[PET-OMAD-S (machine-learned potential)] rhombohedral ordered Sn0.2Si0.8C in R3m: bulk modulus B = 191 GPa
[PBE] tetragonal ordered CsBr0.5I0.5 in P4/mmm: lowest q = 0 optical phonon frequency ν_opt (minus sign if imaginary) = 22.43 cm^-1
[PBEsol] ThCr2Si2-type BaRh2As2 in I4/mmm, +1% uniaxial strain along [100]: volume = 20.9 Å3/atom
[revPBE] δ3-molybdenum mononitride (remark: doubtful: it includes the strain energy of another functional's geometry): ΔEf = -0.27 eV per atom [measured: MoN (phase not stated): formation enthalpy -17 kcal/mol]
[PBE] tetragonal TiNi2AuZn2 in P4mm: cell parameter a = 2.956 Å, cell parameter along the c axis = 9.531 Å, density = 9.829 g/cm3, average nearest-neighbor distance ⟨dNN⟩ = 2.570 Å, shortest center-to-vertex distance in the Ti coordination polyhedron = 2.569 Å, d_max from Ti to its first coordination shell = 2.956 Å
[SevenNet-l3i5 (machine-learned potential)] tetragonal BaPbHf2O6 in P4/mmm: elastic stiffness c44 = 73.06 GPa, isotropic Poisson ratio (VRH) = 0.269, aggregate compressional wave velocity VP = 5.522 km s⁻¹, vt (polycrystal) = 3.102 km s⁻¹, Debye temperature (elastic) = 420.4 K
[LDA] trigonal SiAsI in P3m1 (remark: doubtful: it includes the strain energy of another functional's geometry): ΔEf = -0.18 eV per atom
[PET-OMAD-S (machine-learned potential)] tetragonal Hf3BC2 in I4/mmm: volume = 12.7 Å3/atom
[PET-MAD-S 1.6 (machine-learned potential)] trigonal ZrSiCSn in P3m1 (remark: without LO-TO splitting): top zone-centre optical mode = 835 cm^-1
[PBE+D3(BJ)] tetragonal In2AsN in P-4m2, -3% biaxial strain in the (001) plane, other dimensions held: average vF = 3.059 10⁵ m/s
[PBE] Zr2MoN3 in P-3m1: volume = 11.4 Å3/atom
[RPBE] NbNBr, sheet (remark: doubtful): work function Φ = 4.80 eV
[LDA] orthorhombic B3N2P in Imm2, +0.8% uniaxial strain along [100]: calculated band-gap energy = 0.60 eV
[PBE] Al2GeSiO7 in Cm, -0.5% biaxial strain in the (001) plane: d_max from Si to its first coordination shell = 1.703 Å, εzz (z normal to the (001) plane) = 0.390 %
[PBE+D3(BJ)] trigonal SnMoS2Se2 in P3m1, +1.6% biaxial strain in the (0001) plane: near-Fermi-level density of states (DOS, window half-width ≈ 0.2 eV) = 0.221 states/eV per atom, strain energy = 5.227 meV atom⁻¹, mean biaxial stress (tension positive) = 2.467 GPa
[PBE] Zn3As2O8 in C2/c, on the lattice of Zn3P2O8: calculated minimum vertical band gap = 2.376 eV
[RPBE] rhombohedral Hf3NbN4 in R-3m, -2% biaxial strain in the (0001) plane (remark: doubtful): near-Fermi-level density of states (DOS, window half-width ≈ 0.2 eV) = 0.358 states/eV per atom
[PBE] trigonal SiC (silicon carbide) in P3m1: calculated band-gap energy = 1.76 eV [measured: SiC (α, P63mc): band gap 3.03 eV (0 K)]
[PBE] A15 Nb3Rh, +3% uniaxial strain along [110]: near-Fermi-level density of states (DOS, window half-width ≈ 0.2 eV) = 0.786 states/eV per atom, strain energy = 8.816 meV atom⁻¹, longitudinal stress in uniaxial tension (+) or compression (−) = 5.735 GPa
[PBEsol] rhombohedral W2CoNiSi2 in R-3m: calculated band-gap energy = 0.00 eV
[SevenNet-0 (machine-learned potential)] hexagonal HfSiC2 in P63mc: elastic stiffness c44 = 45.28 GPa, isotropic Poisson ratio (VRH) = 0.341, aggregate compressional wave velocity VP = 6.181 km s⁻¹, vt (polycrystal) = 3.037 km s⁻¹, Debye temperature (elastic) = 431.8 K
[SCAN] L12 Pt3Cd: volume = 15.6 Å3/atom
[PBEsol] trigonal Al3PAs2 in P3m1, on the lattice of Ga3PAs2: mh* (harmonic average over directions) = 0.273 m_e
[PBEsol] face-centered cubic gold: near-Fermi-level density of states (DOS, window half-width ≈ 0.2 eV) = 0.286 states/eV per atom, average vF = 13.34 10⁵ m/s, VRH shear modulus G = 25.35 GPa, polycrystalline Young's modulus (Hill) = 72.52 GPa, elastic stiffness c11 = 192.7 GPa, elastic stiffness c12 = 164.7 GPa [measured: shear modulus 27.6 GPa, Young's modulus 77 GPa (298 K, commercially pure), C11 186 GPa (fcc), C12 164.5 GPa (single crystal)]
[HSE06@PBE] orthorhombic MgGaAlO4 in Imma: calculated minimum vertical band gap = 5.694 eV
[HSE06@PBE] monoclinic ordered Hf0.5Zr0.5GeO4 in P2, +1% biaxial strain in the (100) plane, other dimensions held: calculated minimum vertical band gap = 5.320 eV
[MACE-MPA-0 (machine-learned potential)] MgNd2Cu2 in P4/mbm, -0.8% biaxial strain in the (001) plane: strain energy = 0.500 meV atom⁻¹, mean biaxial stress (tension positive) = -0.419 GPa
[PET-OMat-S (machine-learned potential)] CrMoO6 in P4mm: volume = 14.6 Å3/atom
[PBE] cubic CoRu3Si8 in Pm-3m: volume = 14.6 Å3/atom
[revPBE+D3(BJ)] monoclinic SeS2 (selenium disulfide) in C2 (remark: doubtful): mh* (harmonic average over directions) = 0.584 m_e
[PBE+D3(BJ)] 4H-tin disulfide: volume = 22.6 Å3/atom
[PBEsol] orthorhombic PdMoS4 in Imma: ΔEf = -0.36 eV per atom